First-principles data

[r2SCAN] Ba2BiCu3O6 [No. 123]: ratio of bulk modulus to shear modulus = 2.30, P-wave velocity VP = 4.73 km/s, S-wave velocity VS = 2.48 km/s, average sound speed v_avg = 2.77 km/s, TD = 334 K, minimum lattice thermal conductivity = 0.88 W m-1 K-1
[r²SCAN+U] K2NiMo2O8 [No. 64]: ratio of bulk modulus to shear modulus = 2.13, P-wave velocity VP = 4.46 km/s, S-wave velocity VS = 2.40 km/s, average sound speed v_avg = 2.68 km/s, TD = 311 K, minimum lattice thermal conductivity = 0.78 W m-1 K-1
[r²SCAN+rVV10] Ba8Rh2F [C2/m] (remark: metallic, and in good metals electrons carry most of the heat): ratio of bulk modulus to shear modulus = 1.98, P-wave velocity VP = 1.93 km/s, S-wave velocity VS = 1.06 km/s, average sound speed v_avg = 1.18 km/s, TD = 99 K, minimum lattice thermal conductivity = 0.18 W m-1 K-1
[r2SCAN] BaBi2Ga2O7 [No. 5]: ratio of bulk modulus to shear modulus = 1.77, P-wave velocity VP = 3.33 km/s, S-wave velocity VS = 1.89 km/s, average sound speed v_avg = 2.10 km/s, TD = 239 K, minimum lattice thermal conductivity = 0.58 W m-1 K-1
[r2SCAN] Rb6Ge2O7 [No. 14]: ratio of bulk modulus to shear modulus = 2.14, P-wave velocity VP = 3.82 km/s, S-wave velocity VS = 2.05 km/s, average sound speed v_avg = 2.29 km/s, TD = 250 K, minimum lattice thermal conductivity = 0.59 W m-1 K-1
[r2SCAN] ScCo6Ge6 [No. 189] (remark: metallic, and in good metals electrons carry most of the heat): ratio of bulk modulus to shear modulus = 1.60, P-wave velocity VP = 6.17 km/s, S-wave velocity VS = 3.60 km/s, average sound speed v_avg = 4.00 km/s, TD = 508 K, minimum lattice thermal conductivity = 1.4 W m-1 K-1
[r2SCAN] Y7Fe2Te2 [No. 44] (remark: metallic, and in good metals electrons carry most of the heat): ratio of bulk modulus to shear modulus = 1.67, P-wave velocity VP = 4.33 km/s, S-wave velocity VS = 2.50 km/s, average sound speed v_avg = 2.77 km/s, TD = 274 K, minimum lattice thermal conductivity = 0.57 W m-1 K-1
[r2SCAN] Ti3Nb3GeSi2 [No. 189] (remark: metallic, and in good metals electrons carry most of the heat): ratio of bulk modulus to shear modulus = 1.93, P-wave velocity VP = 6.83 km/s, S-wave velocity VS = 3.78 km/s, average sound speed v_avg = 4.21 km/s, TD = 497 K, minimum lattice thermal conductivity = 1.3 W m-1 K-1
[r2SCAN] Y2Ni2In [No. 127] (remark: metallic, and in good metals electrons carry most of the heat): ratio of bulk modulus to shear modulus = 2.27, P-wave velocity VP = 4.50 km/s, S-wave velocity VS = 2.37 km/s, average sound speed v_avg = 2.65 km/s, TD = 291 K, minimum lattice thermal conductivity = 0.70 W m-1 K-1
[r2SCAN] SrIrGeSi2 [I4mm] (remark: metallic, and in good metals electrons carry most of the heat): ratio of bulk modulus to shear modulus = 2.10, P-wave velocity VP = 4.93 km/s, S-wave velocity VS = 2.66 km/s, average sound speed v_avg = 2.97 km/s, TD = 333 K, minimum lattice thermal conductivity = 0.81 W m-1 K-1
[r²SCAN+rVV10] Cu2MnSnTe4 [No. 121]: ratio of bulk modulus to shear modulus = 2.64, P-wave velocity VP = 3.63 km/s, S-wave velocity VS = 1.82 km/s, average sound speed v_avg = 2.04 km/s, TD = 198 K, minimum lattice thermal conductivity = 0.43 W m-1 K-1
[r2SCAN] VMoB2 [No. 38] (remark: metallic, and in good metals electrons carry most of the heat): ratio of bulk modulus to shear modulus = 1.37, P-wave velocity VP = 9.15 km/s, S-wave velocity VS = 5.57 km/s, average sound speed v_avg = 6.15 km/s, TD = 860 K, minimum lattice thermal conductivity = 2.5 W m-1 K-1
[r2SCAN] Zr5S2 [C2/c] (remark: metallic, and in good metals electrons carry most of the heat): ratio of bulk modulus to shear modulus = 2.70, P-wave velocity VP = 5.46 km/s, S-wave velocity VS = 2.72 km/s, average sound speed v_avg = 3.05 km/s, TD = 337 K, minimum lattice thermal conductivity = 0.83 W m-1 K-1
[r2SCAN] Fe2NiRuP2 [Pmc21] (remark: metallic, and in good metals electrons carry most of the heat): ratio of bulk modulus to shear modulus = 2.38, P-wave velocity VP = 6.49 km/s, S-wave velocity VS = 3.37 km/s, average sound speed v_avg = 3.77 km/s, TD = 499 K, minimum lattice thermal conductivity = 1.5 W m-1 K-1
[r²SCAN+rVV10] CH4N5Cl [Cc]: ratio of bulk modulus to shear modulus = 2.69, P-wave velocity VP = 3.87 km/s, S-wave velocity VS = 1.93 km/s, average sound speed v_avg = 2.16 km/s, TD = 287 K, minimum lattice thermal conductivity = 0.85 W m-1 K-1
[r2SCAN] ThMn4Al8 [No. 139] (remark: metallic, and in good metals electrons carry most of the heat): ratio of bulk modulus to shear modulus = 1.28, P-wave velocity VP = 6.03 km/s, S-wave velocity VS = 3.73 km/s, average sound speed v_avg = 4.12 km/s, TD = 487 K, minimum lattice thermal conductivity = 1.2 W m-1 K-1
[r²SCAN+rVV10] Sr2ZnSb2 [No. 36]: ratio of bulk modulus to shear modulus = 1.72, P-wave velocity VP = 3.65 km/s, S-wave velocity VS = 2.09 km/s, average sound speed v_avg = 2.32 km/s, TD = 218 K, minimum lattice thermal conductivity = 0.43 W m-1 K-1; vs experimental value: Sr2ZnSb2 (P63/mmc): longitudinal speed of sound = 3.767 km/s (polycrystal, 295 K, ultrasonic pulse), transverse speed of sound = 2.174 km/s (polycrystal, 295 K, ultrasonic pulse), Debye temperature = 227 K (polycrystal, from elastic constants, from room-temperature ultrasonic sound velocities)
[r2SCAN] Bi2MnGeS6 [No. 146]: ratio of bulk modulus to shear modulus = 3.22, P-wave velocity VP = 3.73 km/s, S-wave velocity VS = 1.75 km/s, average sound speed v_avg = 1.97 km/s, TD = 208 K, minimum lattice thermal conductivity = 0.50 W m-1 K-1
[r2SCAN] Ca3Al2P4 [No. 15]: ratio of bulk modulus to shear modulus = 1.58, P-wave velocity VP = 6.82 km/s, S-wave velocity VS = 4.00 km/s, average sound speed v_avg = 4.43 km/s, TD = 469 K, minimum lattice thermal conductivity = 1.0 W m-1 K-1
[r2SCAN] Ca4Ni3Zn [No. 25] (remark: metallic, and in good metals electrons carry most of the heat): ratio of bulk modulus to shear modulus = 1.96, P-wave velocity VP = 4.43 km/s, S-wave velocity VS = 2.44 km/s, average sound speed v_avg = 2.72 km/s, TD = 286 K, minimum lattice thermal conductivity = 0.64 W m-1 K-1
[r2SCAN] KBS2O8 [No. 130]: ratio of bulk modulus to shear modulus = 1.36, P-wave velocity VP = 4.47 km/s, S-wave velocity VS = 2.72 km/s, average sound speed v_avg = 3.01 km/s, TD = 385 K, minimum lattice thermal conductivity = 1.0 W m-1 K-1
[r2SCAN] TiTaNiPd [No. 99] (remark: metallic, and in good metals electrons carry most of the heat): ratio of bulk modulus to shear modulus = 2.39, P-wave velocity VP = 5.19 km/s, S-wave velocity VS = 2.69 km/s, average sound speed v_avg = 3.01 km/s, TD = 364 K, minimum lattice thermal conductivity = 0.97 W m-1 K-1
[r²SCAN+rVV10] AlSiAsS [P3m1]: ratio of bulk modulus to shear modulus = 1.64, P-wave velocity VP = 4.60 km/s, S-wave velocity VS = 2.67 km/s, average sound speed v_avg = 2.96 km/s, TD = 312 K, minimum lattice thermal conductivity = 0.69 W m-1 K-1
[r2SCAN] Hf4IrCu [No. 123] (remark: metallic, and in good metals electrons carry most of the heat): ratio of bulk modulus to shear modulus = 2.35, P-wave velocity VP = 4.00 km/s, S-wave velocity VS = 2.08 km/s, average sound speed v_avg = 2.33 km/s, TD = 262 K, minimum lattice thermal conductivity = 0.65 W m-1 K-1
[r2SCAN] BaAgIn2Sn [No. 107] (remark: metallic, and in good metals electrons carry most of the heat): ratio of bulk modulus to shear modulus = 2.00, P-wave velocity VP = 3.34 km/s, S-wave velocity VS = 1.83 km/s, average sound speed v_avg = 2.04 km/s, TD = 199 K, minimum lattice thermal conductivity = 0.42 W m-1 K-1
[r2SCAN] YMgSi3 [No. 63] (remark: metallic, and in good metals electrons carry most of the heat): ratio of bulk modulus to shear modulus = 2.84, P-wave velocity VP = 5.82 km/s, S-wave velocity VS = 2.85 km/s, average sound speed v_avg = 3.20 km/s, TD = 357 K, minimum lattice thermal conductivity = 0.90 W m-1 K-1
[r2SCAN] Ag2Zn9In [No. 166] (remark: metallic, and in good metals electrons carry most of the heat): ratio of bulk modulus to shear modulus = 4.98, P-wave velocity VP = 3.64 km/s, S-wave velocity VS = 1.45 km/s, average sound speed v_avg = 1.64 km/s, TD = 195 K, minimum lattice thermal conductivity = 0.58 W m-1 K-1
[r²SCAN+U] CaFeF5 [No. 15]: ratio of bulk modulus to shear modulus = 2.37, P-wave velocity VP = 6.29 km/s, S-wave velocity VS = 3.27 km/s, average sound speed v_avg = 3.66 km/s, TD = 447 K, minimum lattice thermal conductivity = 1.2 W m-1 K-1
[r2SCAN] NpZr3N6 [R-3]: ratio of bulk modulus to shear modulus = 2.50, P-wave velocity VP = 6.63 km/s, S-wave velocity VS = 3.38 km/s, average sound speed v_avg = 3.79 km/s, TD = 475 K, minimum lattice thermal conductivity = 1.3 W m-1 K-1
[r2SCAN] Ca2AgIn3 [No. 25] (remark: metallic, and in good metals electrons carry most of the heat): ratio of bulk modulus to shear modulus = 1.50, P-wave velocity VP = 3.87 km/s, S-wave velocity VS = 2.30 km/s, average sound speed v_avg = 2.55 km/s, TD = 257 K, minimum lattice thermal conductivity = 0.54 W m-1 K-1
[r2SCAN] Mg2Cr3TiS8 [No. 166]: ratio of bulk modulus to shear modulus = 2.85, P-wave velocity VP = 6.35 km/s, S-wave velocity VS = 3.11 km/s, average sound speed v_avg = 3.49 km/s, TD = 388 K, minimum lattice thermal conductivity = 0.98 W m-1 K-1
[r2SCAN] Sc4Ag2ZnGa [No. 166] (remark: metallic, and in good metals electrons carry most of the heat): ratio of bulk modulus to shear modulus = 2.44, P-wave velocity VP = 4.86 km/s, S-wave velocity VS = 2.50 km/s, average sound speed v_avg = 2.80 km/s, TD = 311 K, minimum lattice thermal conductivity = 0.76 W m-1 K-1